Computed values

Within r2SCAN, harmonic, Li2Ag6Al [No. 136] is found to have a lowest zone-centre optical mode frequency calculated with r2SCAN (negative if imaginary) of 36 cm-1, a maximum Γ-point phonon frequency ω_max (r²SCAN, no non-analytic term correction) of 335 cm-1, a lowest cell-doubling phonon frequency (r2SCAN, negative if imaginary) of 21 cm-1, a wavenumber of the largest imaginary mode at the r²SCAN level (written as negative, 0 if absent) of 0 cm-1, a maximum phonon energy ħω_max (r²SCAN) of 336 cm-1 and a r²SCAN mean phonon frequency of 161 cm-1.
Hg2ZnSe3 [No. 9] was studied in r2SCAN+rVV10, harmonic, where its lowest zone-centre optical mode frequency calculated with r2SCAN (negative if imaginary) equals 19 cm-1, its maximum Γ-point phonon frequency ω_max (r²SCAN, no non-analytic term correction) equals 213 cm-1, its lowest cell-doubling phonon frequency (r2SCAN, negative if imaginary) equals 16 cm-1, its wavenumber of the largest imaginary mode at the r²SCAN level (written as negative, 0 if absent) equals 0 cm-1, its maximum phonon energy ħω_max (r²SCAN) equals 217 cm-1 and its r²SCAN mean phonon frequency equals 119 cm-1.
Hf2Ta2C3 [No. 166] was studied in r2SCAN, harmonic, where its lowest zone-centre optical mode frequency calculated with r2SCAN (negative if imaginary) equals 84 cm-1, its maximum Γ-point phonon frequency ω_max (r²SCAN, no non-analytic term correction) equals 689 cm-1, its lowest cell-doubling phonon frequency (r2SCAN, negative if imaginary) equals 49 cm-1, its wavenumber of the largest imaginary mode at the r²SCAN level (written as negative, 0 if absent) equals 0 cm-1, its maximum phonon energy ħω_max (r²SCAN) equals 702 cm-1 and its r²SCAN mean phonon frequency equals 346 cm-1.
As measured, Ba2CaTeO6 (Fm-3m) has a highest zone-centre phonon of 748 cm⁻¹ (powder, Raman). double perovskite Ba2CaTeO6 was studied in r2SCAN, harmonic, where its lowest zone-centre optical mode frequency calculated with r2SCAN (negative if imaginary) equals 36 cm-1, its maximum Γ-point phonon frequency ω_max (r²SCAN, no non-analytic term correction) equals 745 cm-1, its lowest cell-doubling phonon frequency (r2SCAN, negative if imaginary) equals 78 cm-1, its wavenumber of the largest imaginary mode at the r²SCAN level (written as negative, 0 if absent) equals 0 cm-1, its maximum phonon energy ħω_max (r²SCAN) equals 746 cm-1 and its r²SCAN mean phonon frequency equals 310 cm-1.